formula & space group & case & functional & remark & average volume per atom [Å³/atom] & measured \\
\hline
ZnPdRhY & F-43m, #216 & - & r²SCAN+D3(BJ) & - & 16.6 & - \\
PtLaAsO6 & P312, #149 & - & r2SCAN & - & 13.0 & - \\
FeTi4 & I4/m, #87 & - & r2SCAN & - & 15.3 & - \\
BrCl & Cmcm, #63 & biaxial ε_∥ = -0.5%, (100) plane & r²SCAN+D3(BJ) & doubtful: it relaxed to a cell whose proportions differ from the given one's by over 8% & 28.8 & - \\
α-Pt2Si & - & -2% axial strain in the [001] direction & PBEsol & - & 15.2 & unstrained Pt2Si (I4/mmm): volume 15.49 Å³/atom (diffraction) \\
InPt5Si & P4/mmm, #123 & - & TM & - & 15.7 & - \\
Cu2SiS3 & Cmc21 & +0.75% biaxial strain in the (010) plane & r2SCAN & - & 17.6 & - \\
Ni2Ag2CaSrSi4 & C222, #21 & - & r2SCAN & - & 17.6 & - \\
MgZn3SeTe2S & Pm & - & LDA & - & 24.3 & - \\
delafossite CoPdO2 & R-3m, #166 & biaxial ε_∥ = +2.4%, (0001) plane & HSE06 & - & 10.5 & - \\
NbZrAs & I4/mmm, #139 & - & HSE06 & - & 18.2 & - \\
Ir3V & Pm-3m, #221 & - & r2SCAN & - & 13.8 & volume 13.83 Å³/atom (diffraction) \\